Computed values

tetragonal Sc4PdHg (P4/mmm) by DFT (PBEsol) -> density of states within about 0.2 eV of the Fermi level 1.482 states/eV per atom, shear modulus (Hill average) 34.86 GPa, Young's modulus (Hill average) 91.19 GPa, elastic constant C11 117.8 GPa, elastic constant C12 56.29 GPa, elastic constant C13 65.49 GPa
orthorhombic V3B4 (Immm) by DFT (LDA) -> density of states within about 0.2 eV of the Fermi level 0.418 states/eV per atom
tetragonal AgAl (P4/mmm) by MS0 -> density of states within about 0.2 eV of the Fermi level 0.371 states/eV per atom, mean Fermi velocity 9.564 10⁵ m/s
tetragonal KAlO3 (P4mm) by r2SCAN-L -> density of states within about 0.2 eV of the Fermi level 1.545 states/eV per atom
Sr2AgGa (Amm2) by DFT (LDA) -> density of states within about 0.2 eV of the Fermi level 0.759 states/eV per atom, mean Fermi velocity 3.913 10⁵ m/s, Drude plasma energy (mean over directions) 3.792 eV, resistivity times mean free path, ρλ (mean over directions) 16.96 10⁻¹⁶ Ω m²
tetragonal Y4CS3 (I4/mmm) by hybrid DFT (HSE06) -> density of states within about 0.2 eV of the Fermi level 0.249 states/eV per atom
orthorhombic RhSbO4 (Cmmm) by DFT (PBEsol) -> density of states within about 0.2 eV of the Fermi level 0.162 states/eV per atom, resistivity times mean free path, ρλ (mean over directions) 47.23 10⁻¹⁶ Ω m²
monoclinic B2PSb (C2/m) by DFT (r2SCAN) -> density of states within about 0.2 eV of the Fermi level 0.357 states/eV per atom, mean Fermi velocity 10.77 10⁵ m/s
tetragonal W2B (I4/mcm), (110)-plane biaxial strain: +0.75% by AM05 -> density of states within about 0.2 eV of the Fermi level 0.577 states/eV per atom
rhombohedral Hf4Mo (R-3m) by DFT (PBEsol) -> density of states within about 0.2 eV of the Fermi level 0.876 states/eV per atom, shear modulus (Hill average) 50.40 GPa, Young's modulus (Hill average) 133.7 GPa, elastic constant C11 198.4 GPa, elastic constant C12 91.21 GPa, elastic constant C13 84.52 GPa
BaAl2PtSi (I4mm) by DFT (r2SCAN) -> density of states within about 0.2 eV of the Fermi level 0.414 states/eV per atom, Drude plasma energy (mean over directions) 4.518 eV, Drude plasma energy (in the basal plane) 4.990 eV, Drude plasma energy (along c) 3.382 eV, resistivity times mean free path, ρλ (mean over directions) 15.63 10⁻¹⁶ Ω m², resistivity times mean free path, ρλ (in the basal plane) 12.86 10⁻¹⁶ Ω m²
orthorhombic NiCu3 (Pmmm) by DFT (LDA) -> density of states within about 0.2 eV of the Fermi level 0.485 states/eV per atom, mean Fermi velocity 5.079 10⁵ m/s
tetragonal Mg6GaAl (P4/mmm) by optB88-vdW (remark: doubtful: the k-mesh, or the interpolation on it, may be too coarse) -> density of states within about 0.2 eV of the Fermi level 0.397 states/eV per atom
orthorhombic FeB (Cmcm), [100]–[001] shear strain: +2.25% by rVV10+SOC -> density of states within about 0.2 eV of the Fermi level 0.754 states/eV per atom, largest spin moment on one atom 1.494 μB, largest orbital moment on one atom, in size 0.026 μB; vs experimental value: unstrained FeB (Pnma): ordered moment = 1.1 μB (for Fe, 4 K, magnetisation)
L21 ScCo2Sn by DFT (PBEsol) -> density of states within about 0.2 eV of the Fermi level 0.387 states/eV per atom, mean Fermi velocity 4.138 10⁵ m/s, spin polarisation near the Fermi level 76.78 %, largest spin moment on one atom 0.628 μB; vs experimental value: ordered moment = 0.55 μB (for Co, magnetization at 5 K)
rhombohedral InCu2Sn4 (R-3m), (11-20)-plane biaxial strain: -1% by DFT (PBEsol) -> density of states within about 0.2 eV of the Fermi level 0.376 states/eV per atom, energy relative to the unstrained cell 1.094 meV/atom, mean in-plane stress, positive in tension -0.804 GPa